Computed values

Ca4SiI2Br2 in #111
functional: DFT-LDA
theoretical band gap: 0.3 eV

Sr3AlN3 in #176
functional: B3LYP
theoretical band gap: 1.9 eV

(11-20) ordered In0.5Al0.5N surface in #160, 5.0 Å film
functional: HSE06@PBE
theoretical band gap: 1.4 eV
measured: In0.5Al0.5N (alloy, wurtzite, P63mc): optical gap 2.56 eV (film, sputtered on sapphire, degenerate n-type 10^20-10^21 cm-3, Burstein-Moss shifted)

TaB2, (11-20) film, about 9 Å thick, with Mo for the outermost Ta
functional: r2SCAN meta-GGA
theoretical band gap: 0.0 eV

1T-HfS2 in #164, 2D sheet, 5 layers
functional: HSE06@PBE
theoretical band gap: 1.9 eV
measured: bulk HfS2 (P-3m1): band gap 1.96 eV (indirect)

Li4ClF3 in #221
functional: AM05
theoretical band gap: 7.6 eV

Mo2WO9 in #65
functional: r2SCAN meta-GGA
theoretical band gap: 0.3 eV

m-ZrO2
functional: HSE06 hybrid DFT
theoretical band gap: 5.3 eV
measured: band gap 5.5 eV

(110) PbCl2 surface in #225, 9.8 Å film
functional: HSE06 hybrid DFT
theoretical band gap: 4.5 eV
measured: bulk PbCl2 (orthorhombic, Pnma): band gap 4.88 eV (298 K)

ScTaPb2Ge2 in #5
functional: DFT (PBE)
theoretical band gap: 0.0 eV

LaNbO4 in #13
functional: DFT (PBEsol)
theoretical band gap: 3.4 eV
measured: LaNbO4 (monoclinic fergusonite, C2/c): band gap 4.35 eV (powder, UV-vis diffuse reflectance)

(110) B2 LuAu surface, 14.8 Å film
functional: DFT (PBEsol)
theoretical band gap: 0.0 eV
measured: bulk LuAu (CsCl type, Pm-3m): band gap 0 eV (a metal, no gap)

(11-20) PbSnTe2 surface in #166, 6.7 Å film
functional: DFT-LDA
theoretical band gap: 0.0 eV

(11-20) Ta2Nb2CN3 surface in #156, 6.0 Å film
functional: DFT (PBE)
theoretical band gap: 0.0 eV

(100) ordered Si0.5Ge0.5O2 surface in #65, 9.2 Å film
functional: PBE0@PBE
theoretical band gap: 4.9 eV

TlNaF2 in #166
functional: HSE06@PBE
theoretical band gap: 3.3 eV